DFT results

Formula & Symmetry & Case & Method & Remark & Theoretical band gap [eV] & observed \\
\hline
PbTiO$_3$ & Pm$\bar{3}$m & on the lattice of PbZrO3 & GW (G0W0@PBE) & - & 2.51 & - \\
MgCd3S2Se2 & Cm & -3% biaxial strain in the (001) plane & HSE06@PBE & - & 1.88 & - \\
ordered Sc$_{0.5}$Al$_{0.5}$N & P3m1 & - & GW (G0W0@LDA) & - & 4.11 & - \\
cubic ScF$_3$ & - & - & GW (G0W0@PBEsol) & - & 10.78 & - \\
Hg$_2$SnSe$_2$Te & I4/mmm & - & DFT (PBEsol) & - & 0.00 & - \\
ferroelectric NaNO$_2$ & - & +1.6% uniaxial strain along [010] & GW (G0W0@PBE) & - & 6.62 & unstrained NaNO2 (Imm2): optical gap = 3.14 eV (single crystal, 298 K, approximate, optical absorption edge) \\
HfWN2 & P-6m2 & - & r2SCAN+rVV10 & - & 0.00 & - \\
cubic perovskite PbSnO3 & Pm-3m & - & GW (G0W0@PBEsol) & - & 2.80 & PbSnO3 (Fd-3m): band gap = 2.8 eV (powder, UV-vis diffuse reflectance) \\
Sr$_2$GaTaO$_6$ & Fm$\bar{3}$m & +1% biaxial strain in the (110) plane & HSE06@PBE & - & 5.77 & - \\
Mg$_6$CdZnO$_8$ & P2/m & +0.5% biaxial strain in the (010) plane & WC & - & 2.69 & - \\
GeSiO4 & I-4m2 & on the lattice of ZrSiO4 & DFT (PBE) & - & 1.00 & - \\
BAs & - & isolated sheet & PBEsol0 & - & 1.77 & - \\
ordered MoS$_{0.25}$Se$_{1.75}$ & Pm & - & HSE06@PBE & - & 1.13 & - \\
MoPt$_5$ & Cm & +2% biaxial strain in the (001) plane & AM05 & - & 0.00 & - \\
ordered SnS$_{1.75}$Te$_{0.25}$ & P3m1 & -1.5% biaxial strain in the (0001) plane & PBE+D3(BJ) & - & 0.00 & - \\
ordered Cd$_{0.5}$Hg$_{0.5}$Te & P$\bar{4}$m2 & -1% biaxial strain in the (100) plane & hybrid DFT (HSE06) & - & 0.59 & - \\
V$_2$Cl & C222 & - & PBE+U & - & 0.00 & - \\
TaTi3Si4 & Pmmm & - & DFT (LDA) & - & 0.00 & - \\
B1 LiCl & - & -1% uniaxial strain along [111] & DFT (PBE) & - & 6.19 & unstrained LiCl (NaCl structure, Fm-3m): band gap = 9.5 eV (approximate value) \\
PtCuSn$_2$ & P$\bar{3}$m1 & -1.6% biaxial strain in the (0001) plane & DFT (PBEsol) & - & 0.00 & - \\
In2SeS & - & sheet, +2% uniaxial strain in its plane, at right angles to a shortest lattice vector & DFT (PBEsol) & - & 1.62 & - \\
HfWCo2Si2 & Pmc21 & - & WC & - & 0.00 & - \\
Ba$_2$PbZr$_3$O$_9$ & P4/mmm & at 5 GPa & DFT (r2SCAN) & - & 3.91 & - \\
Zr$_2$Sn$_3$Se$_{10}$ & C2/m & - & r2SCAN+rVV10 & doubtful: so small a gap may close between the k-points & 0.09 & - \\